Formula	Space group	System	Theory	Remark	Calculated lowest direct bandgap [eV]	experiment
Al2GeSiO7	Cm	(0 1 0) face, d_slab = 3.9 Å	r2SCAN meta-GGA	doubtful: the cell's symmetry or starting geometry may have kept it from a lower structure	1.853	-
Li4PCl	R-3m	(11-20) surface, 6.3 Å film	PBE0@PBE	-	2.653	-
Al2InPAs2	Cm	(0 1 0) face, d_slab = 8.1 Å	DFT (PBEsol)	-	1.405	-
Hf2ZrS6	P-31m	-	HSE06@PBE	-	2.564	-
orthorhombic PbO	-	isolated sheet, 1L nanosheet	rev-vdW-DF2	-	2.823	bulk PbO (P4/nmm): smallest direct gap = 2.84 eV (300 K, optical absorption)
SnMg2SiN4	I-4	-	HSE06 hybrid DFT	-	3.569	-
rutile HfO2	P42/mnm	-	vdW-DF-cx	-	3.807	HfO2 (monoclinic, P21/c): smallest direct gap = 5.61 eV (powder, 300 K, diffuse reflectance)
SnSi2CGe2	Cm	(0 1 0) face, d_slab = 7.4 Å	r2SCAN meta-GGA	-	0.517	-
corundum (Al2O3)	-	(0001) face, d_slab = 8.7 Å	PBEsol+D3(BJ)	-	4.701	bulk Al2O3 (sapphire, R-3c): band gap = 8.86 eV (perpendicular orientation)
Ga2SeS	R3m	isolated sheet, 3L	HSE06@PBE	-	2.150	-
WSeS	C2/m	isolated sheet, 2L	PBE0@PBE	-	2.675	WSeS (alloy, P63/mmc): optical gap = 1.77 eV (1 layer, micro-photoluminescence peak)
rock salt PbSe	Fm-3m	(1 1 0) face, d_slab = 4.4 Å	DFT (PBE)	-	1.744	bulk PbSe (rocksalt, Fm-3m): smallest direct gap = 0.29 eV (300 K, direct)
Sn3SSe5	Cm	sheet, 4 layers	HSE06 hybrid DFT	-	1.392	bulk Sn3SSe5 (alloy, P-3m1): optical gap = 1.41 eV (300 K, piezoreflectance)
Sc2YN3	Immm	-	HSEsol	-	1.451	-
AlIn2As2Sb	Imm2	(1 0 0) face, d_slab = 4.4 Å	PBE+D3	-	1.355	-
SnGe2STe2	Cm	-	HSE06@PBE	-	0.920	-